Calculated properties

crystal; symmetry; case; theory; result; experiment
Cd2Zn3Se3S2; P21; -; r2SCAN; bulk modulus B 63 GPa; -
chalcopyrite zinc silicon phosphide; I-42d; -; the study of doping limits (r2SCAN, against HSE06's band edges); "p-type Fermi-level pinning energy above the valence-band maximum -0.08 eV; n-type Fermi-level limit below E_C -0.06 eV; larger of the n-type and p-type doping limits -0.06 eV"; -
AgTe6Th2Y; C2/m; -; r2SCAN+D4; net magnetic moment μ 0.00 μ_B/atom; -
lutetium pyrosilicate; Fd-3m; -; HSE06; average volume per atom 9.8 Å^3/atom; Lu2Si2O7 (C2/m): volume 12.51 Å³/atom (293 K, diffraction)
Al9Co2La; I4_1/amd; -; r2SCAN; "calculated density 4.35 g cm⁻³; ΔE vs. competing phases 31 meV atom⁻¹; atomization energy per atom 4.20 eV atom⁻¹; density of states at the Fermi level 0.46 per eV per atom"; -
MoNb2O3; P4/mmm; -; PBEsol; "G 137 GPa; Young's modulus of elasticity 354 GPa"; -
magnesium orthogermanate; Imma; -; HSE06; calculated electronic band gap 4.97 eV; Mg2GeO4 (spinel, Fd-3m): optical gap 5.1 eV (film, spectroscopic ellipsometry)
Sb2Sc3Se; Immm; -; r2SCAN+rVV10; ΔH_f -1.37 eV atom⁻¹; -
CaO6PtTe; P312; -; HSE06; calculated minimum direct band gap 4.29 eV; -
C4Li; R-3m; -; r2SCAN+rVV10; calculated electronic band gap 0.00 eV; -
As7BBe8GdNa7O32; C2; -; a learned potential, on a structure that the potential relaxed and DFT didn't; "equilibrium volume V_0 from ML force field relaxation only (no DFT relaxation) 11.71 Å^3/atom; MLFF formation energy E_form of the MLFF-optimised structure without DFT re-optimisation -2.316 eV atom⁻¹; energy relative to competing phases from a machine-learning potential, on a geometry optimized with the potential but not with DFT 50 meV atom⁻¹"; -
F48Mg8PbSi7; R-3; -; r2SCAN; "calculated density 3.42 g cm⁻³; ΔE vs. competing phases 11 meV atom⁻¹; atomization energy per atom 4.90 eV atom⁻¹"; -
Ba6Cu5Ge4Li5MgS24Si2; P1; -; r2SCAN; "G 27 GPa; Young's modulus of elasticity 68 GPa"; -
Na3Hf3W8N16; P-3m1; (0001) surface; r2SCAN+rVV10; electron work function 2.06 eV; -
ThFe5; P6/mmm; (10-11) surface; r2SCAN; surface energy per unit area 2.04 J/m^2; -
MnPdHg; I4mm; (211) surface; r2SCAN; surface energy per unit area 1.19 J/m^2; -